Within r²SCAN, HgZnSe2 [Cm] (at 4 GPa) is found to have a lattice constant a of 13.56 angstrom, a b-axis length of 4.065 angstrom, a c-axis lattice parameter of 7.159 angstrom, a crystal density of 7.234 g/cm^3 and a ⟨d_NN⟩ of 2.456 angstrom.
I2Br [C2] (+1% uniaxial strain along [010]) was studied in r2SCAN+D3(BJ), where its lattice constant a equals 7.020 angstrom, its b-axis length equals 5.623 angstrom, its c-axis lattice parameter equals 12.68 angstrom, its crystal density equals 4.540 g/cm^3, its ⟨d_NN⟩ equals 2.759 angstrom and its shortest center-to-vertex distance in the Br coordination polyhedron equals 2.715 angstrom.
Within r²SCAN, Hg3Mg2Se3Te2 [R3m, #160] ((0001) in-plane biaxial strain of -3%) is found to have a lattice constant a of 4.312 angstrom, a c-axis lattice parameter of 55.28 angstrom, a crystal density of 6.393 g/cm^3, a ⟨d_NN⟩ of 2.649 angstrom, a shortest center-to-vertex distance in the Se coordination polyhedron of 2.562 angstrom and a maximum first-shell bond length around selenium of 2.674 angstrom.
Within HSE06+D3, YSeCl [Pmmn] is found to have a lattice constant a of 4.044 angstrom, a b-axis length of 5.606 angstrom, a c-axis lattice parameter of 7.727 angstrom, a crystal density of 3.855 g/cm^3, a ⟨d_NN⟩ of 2.711 angstrom and an average bond length from Se to its 4 closest atoms of 2.843 angstrom.
Within r²SCAN, Co2ZrLaGe2 [P-3m1, #164] is found to have a lattice constant a of 4.213 angstrom, a c-axis lattice parameter of 7.184 angstrom, a crystal density of 7.418 g/cm^3 and a ⟨d_NN⟩ of 2.589 angstrom.
Al2Fe7 [P-3m1, #164] (at 9 gigapascals) was studied in r²SCAN, where its lattice constant a equals 4.027 angstrom, its c-axis lattice parameter equals 7.338 angstrom, its crystal density equals 7.170 g/cm^3, its ⟨d_NN⟩ equals 2.407 angstrom, its shortest center-to-vertex distance in the Fe coordination polyhedron equals 2.359 angstrom and its maximum first-shell bond length around iron equals 2.867 angstrom.
Be4Na4AsP3 [I4mm, #107] (at 6 gigapascals) was studied in r²SCAN, where its lattice constant a equals 5.231 angstrom, its c-axis lattice parameter equals 12.88 angstrom, its crystal density equals 2.788 g/cm^3, its ⟨d_NN⟩ equals 2.417 angstrom, its shortest center-to-vertex distance in the As coordination polyhedron equals 2.300 angstrom and its maximum first-shell bond length around arsenic equals 2.300 angstrom.
Ti3C2Ge MAX phase was studied in r²SCAN, where its lattice constant a equals 3.089 angstrom, its c-axis lattice parameter equals 17.82 angstrom, its crystal density equals 5.418 g/cm^3 and its ⟨d_NN⟩ equals 2.215 angstrom. Measurements on it find a = 3.084, c = 17.8 Å (powder, energy-dispersive XRD) and a density of 5.6 g/cm³ (312 MAX phase).